Simulation summary

* Mg3Al in Pm-3m, #221: CHGNet 0.3.0 (machine-learned potential) longitudinal wave velocity of the polycrystalline aggregate 5.336 km s⁻¹, v_t (polycrystal) 2.245 km s⁻¹, Θ_D (elastic) 274.6 K
* TiCu in R-3m, #166: DFT-r2SCAN (remark: doubtful: it includes the strain energy of another functional's geometry) formation enthalpy 0.16 eV/atom; vs observed: TiCu (P4/nmm): formation enthalpy = -22.25 kJ/mol (calorimetry)
* Ba2ZrPbO6 in P4/mmm, #123: HSE06@PBE calculated min. direct gap 3.697 eV
* HoMn2CAs in Cmcm, #63: DFT-PBE volume per atom 13.9 Å³ per atom
* gamma-lithium orthovanadate: PET-OMAD-S+D3(BJ) (machine-learned potential) volume per atom 10.3 Å³ per atom; vs observed: Li3VO4 (Pmn21): volume = 10.65 Å³/atom (diffraction)
* In8N7As in Cm, #8, +2% isotropic strain within the (100) plane: PET-MAD-S 1.6 (machine-learned potential) energy relative to the unstrained structure 8.468 meV atom⁻¹, avg. in-plane stress (+ = tension) 3.879 GPa
* NaLiNb2O4 in P-3m1, #164: DFT-PBE (remark: doubtful) electron band mass 1.46 mₑ
* Ba2TiVS6 in P-3m1, +1.5% uniaxial strain along [11-20], other dimensions held: DFT-PBEsol (remark: doubtful) density of states N(E) averaged over approximately E_F ± 0.2 eV 0.341 states/eV per atom
* PbBeS2 in P3m1, #156: rev-vdW-DF2 volume per atom 21.5 Å³ per atom
* ordered InP0.5As0.5 in P-4m2, #115: DFT-PBEsol Voigt–Reuss–Hill shear modulus 29.04 GPa, Hill-averaged Young's modulus 75.10 GPa, C11 105.8 GPa, C12 28.24 GPa, C13 47.55 GPa, C33 85.31 GPa
* diamond-cubic germanium: DFT-r2SCAN Voigt–Reuss–Hill shear modulus 55.10 GPa, Hill-averaged Young's modulus 132.3 GPa, C11 128.0 GPa, C12 46.30 GPa, C44 67.33 GPa; vs observed: shear modulus = 56.4 GPa (treated as isotropic solid), Young's modulus = 138 GPa, C11 = 129 GPa (cubic, single crystal, 298 K), C12 = 48.2 GPa (single crystal, 298 K, adiabatic), C44 = 66.8 GPa (diamond cubic, single crystal, 298 K, n-type, 45 ohm cm)
* ZnInAl in P4mm, #99: DFT-PBEsol calculated electronic band gap 0.00 eV
* Al4Bi2AsSb in P-42m, #111: PET-OMAD-S (machine-learned potential) bulk modulus 48 GPa
* CuAsO2 in P21/m, at 4 GPa: DFT-PBE relative enthalpy ΔH vs. the P3m1 polymorph -236.9 meV atom⁻¹
* ordered Ge0.5Si0.5O2 in P2_1, #4: DFT-PBEsol electron band mass 0.55 mₑ
* Ni3S4 in Fd-3m, +1.5% uniaxial strain along [111]: DFT-r2SCAN density of states N(E) averaged over approximately E_F ± 0.4 eV 0.585 states/eV per atom, energy relative to the unstrained structure 1.423 meV atom⁻¹, longitudinal stress in uniaxial tension (+) or compression (−) 2.088 GPa